According to PET-OMat-S (machine-learned potential), the neutral indium vacancy in Co1 In1 Sb1 (F-43m) (24-atom cell, from the pure elements) has a defect formation enthalpy ΔHf of 1.08 eV.
Experimentally, bulk CuAlTe2 (I-42d) has a band gap of 2.18 eV (single crystal, 80 K, absorption edge from transmission and reflection). According to rVV10, a sheet of CuAlTe2 (Pm) (3 layers) has a computed energy gap of 0.78 eV.
According to DFT (PBEsol), nickel-site platinum in Ir1 Ni2 Sb6 (P-31m) (1 in 6) has a mean density of states in a window of roughly ±0.4 eV centred on EF of 0.335 states/eV per atom.
According to r2SCAN meta-GGA, the (010) surface plane of Ba2 Ge1 O2 Te2 (P21/m) (12.8 Å film) has a VBM depth below vacuum of 5.19 eV.
According to TM, bismuth-site lead in Bi1 Nb1 Ti6 (Amm2) (1 in 4) has a mean density of states in a window of roughly ±0.4 eV centred on EF of 1.232 states/eV per atom.
At the PBEsol+DMFT level, the (100) surface plane of NiBi (nickel bismuthide) (Cmcm) (3.7 Å film) shows a maximum dynamically screened moment of a d shell in the paramagnetic state of 0.209 μ_B, a maximum instantaneous local moment of a d shell of 0.985 μ_B and a quasiparticle mass enhancement 1/Z of 1.606.
According to vdW-DF3-opt2, the (101) surface plane of Nb4 Ru5 Zn1 (P4/mmm) (12.3 Å film) (remark: doubtful: it includes the strain energy of another functional's geometry) has a γ_surf of 2.77 J m⁻².
According to HSE06 hybrid DFT, the (100) surface plane of Ba1 Cr1 O4 Sr1 (P21/m) (11.1 Å film) has a CBM depth below vacuum of 1.97 eV.
At the r2SCAN meta-GGA level, Ti2FeIr2PdAl2 (P-4m2) shows a unit-cell parameter a of 4.213 Å and a c-axis lattice parameter of 6.300 Å.
According to DFT (PBEsol), a neutral Y vacancy in La2YLuO6 (P21/c) (40-atom cell, from the pure elements) has a defect formation enthalpy ΔHf of 13.00 eV.
At the optB86b-vdW level, the (010) surface plane of Cr1 O4 Ru1 (Cmmm) (9.6 Å film) (remark: doubtful) shows a work function of 6.00 eV.
At the HSE06 hybrid DFT level, a neutral Ga vacancy (site 2 of 3) in InGa5Al2N8 (C222) (32-atom cell) shows an average outward breathing displacement of the defect's nearest neighbours of 0.212 Å and a maximum host-atom displacement of 0.301 Å.
According to r²SCAN+rVV10+SOC, the (010) surface of Zr2ZnAl (Amm2) (10.1 Å film) (remark: doubtful: it includes the strain energy of another functional's geometry) has a γ_surf of 2.00 J m⁻².
In experiments on YbAl3 (Pm-3m), the formation enthalpy is -130 kJ/mol (give or take 0.021, by direct calorimetry). According to MS-B86bl, YbAl3 (Pm-3m) (remark: doubtful: it includes the strain energy of another functional's geometry) has a formation energy from the elements of -0.16 eV/atom.
At the HSE06 hybrid DFT level, the (10-10) surface plane of Al2 Ga1 O6 Sc1 (P-3m1) (8.2 Å film) shows a computed min. direct gap of 4.078 eV.
At the HSE06 hybrid DFT level, a slab cut parallel to the (11-20) plane of Al1 W2 (about 13 Å thick ({110} on the underlying cubic axes), with Cu for the outermost Al) shows a mean density of states in a window of roughly ±0.2 eV centred on EF of 0.517 states/eV per atom.
At the r²SCAN+SOC level, the (010) surface plane of Cu2 Sn1 Te3 (Imm2) (12.9 Å film) shows a work function of 4.52 eV.
According to HSE06 hybrid DFT, Co1 Ga2 (P21/m) has a mean density of states in a window of roughly ±0.4 eV centred on EF of 0.224 states/eV per atom.
According to HSE06 hybrid DFT, the (010) surface plane of Cl4 Hg1 In2 Pb1 (C2/m) (4.3 Å film) has a γ_surf of 0.09 J m⁻².
At the HSE12s level, the (010) surface plane of Al5 As2 P2 Sb1 (Cm) (4.0 Å film) shows a VBM depth below vacuum of 6.14 eV.
At the optPBE-vdW level, Pb substituting for Ag in Mg2AgInSe4 (Cm) (1 in 4) (remark: doubtful: it includes the strain energy of another functional's geometry) shows a ΔE_sub of 0.46 eV.
At the r2SCAN meta-GGA level, the (11-20) surface plane of Al2 As1 B2 P3 (P3m1) (3.5 Å film) shows a CBM depth below vacuum of 4.12 eV.
At the HSE06 hybrid DFT level, cadmium-site zinc (site 1 of 2) in Cd1 Hg1 S1 Se1 (Pm) (1 in 8) shows a ΔE_sub of -0.22 eV.
At the r²SCAN+SOC level, a neutral silver-on-molybdenum antisite defect (site 3 of 3) in Ag1 Mo7 (P4/mmm) (32-atom cell) shows a mean density of states in a window of roughly ±0.4 eV centred on EF of 0.801 states/eV per atom.
According to DFT-LDA, In2 S1 Te4 (C2/m) (remark: doubtful: it includes the strain energy of another functional's geometry) has an energy of mixing ΔE_mix (reference states: In2Te5 and In2S5, both in space group C2/m) of 82.24 meV/atom.
According to rVV10, S substituting for Te (next to 3 Sb) in BiSb3Te3 (C2/m) (1 in 18) has a unit-cell parameter a of 7.661 Å, a unit cell dimension b of 4.419 Å, a c-axis lattice parameter of 28.41 Å, a mean dopant-site bond length (CN = 3) of 2.767 Å and a ΔV/V (per-atom volumes) of -0.914 %.
At the r2SCAN meta-GGA level, the neutral potassium vacancy (next to 6 Bi and 8 K) in Au1 Bi2 K5 (R-3m) (32-atom cell) (remark: doubtful) shows a total spin moment per cell of 0.997 μ_B.
According to DFT (PBEsol), Co1 Hf1 Pt2 (I4/mmm) has a mean density of states in a window of roughly ±0.2 eV centred on EF of 0.669 states/eV per atom, a Fermi velocity averaged over the Fermi surface of 3.146 10⁵ m/s, a spin polarisation near the Fermi level of -46.09 %, an arithmetic mean of the Voigt and Reuss shear moduli of 107.8 GPa, an isotropic Young's modulus in the Voigt–Reuss–Hill (VRH) scheme of 280.2 GPa and an elastic stiffness c11 of 312.8 GPa.
At the v2-sregTM level, the (100) surface plane of C2 Hf3 O1 (C2/m) (9.7 Å film) shows a work function of 3.08 eV.
At the HSE12s level, B1 Ge2 Hf6 (P31m) shows a mean density of states in a window of roughly ±0.4 eV centred on EF of 0.442 states/eV per atom.
At the r2SCAN meta-GGA level, the (110) surface of TiWN (I41md) (8.9 Å film) shows a mean nearest-neighbor separation of 2.004 Å, a slab thickness between the outermost nuclei of 7.587 Å and a shortest interatomic distance of 1.861 Å.
According to r2SCAN meta-GGA, a neutral lithium-on-manganese antisite defect in LiMnO2 (lithium manganese(III) oxide) (Fddd) (32-atom cell, from the pure elements) has a defect formation enthalpy ΔHf of 0.52 eV.